CaZn2P2 (space group P-3m1), -1.5% equibiaxial strain in (10-10) by PBE → calculated bandgap 0.63 eV
GaAl2P3 (space group I-4m2), +2% biaxial strain in the (100) plane, other dimensions held by PBEsol → calculated bandgap 1.42 eV
WPd (space group P4/mmm) by LDA (VWN) → calculated bandgap 0.00 eV
Li2VO2 (space group C2/m) by rSCAN → calculated bandgap 1.77 eV
In2SbCl (space group Pmn21) by HSE06@PBE → calculated bandgap 0.48 eV
WTe2, 2D sheet, uniaxial ΔL/L0 = -0.8% along the in-plane direction orthogonal to a shortest lattice vector by PBEsol → calculated bandgap 1.27 eV
ordered Ba0.5Sr0.5F2 (space group P4/mmm), +1% equibiaxial strain in (100) by PBEsol → calculated bandgap 6.25 eV
GeBi2Te4 (space group R-3m) by rev-vdW-DF2 → calculated bandgap 0.49 eV; vs experiment: band gap = 0.19 eV (trigonal)
ordered Ge0.2Si0.8C (space group I-4m2), +2.4% equibiaxial strain in (001), other strain components zero by r2SCAN → calculated bandgap 1.68 eV
lonsdaleite (C) (space group P63/mmc), +1% biaxial strain in the (0001) plane by GW (G0W0 from PBE) → calculated bandgap 4.56 eV; vs experiment: unstrained C (diamond, Fd-3m): band gap = 5.5 eV (298 K)
Li2TaSbO6 (space group R3) by PBE0@PBE → calculated bandgap 5.69 eV
AlGaO3 (space group Pnma) by PBEsol → calculated bandgap 2.83 eV; vs experiment: AlGaO3 (alloy, R-3c): band gap = 6.45 eV (film, XPS energy-loss onset)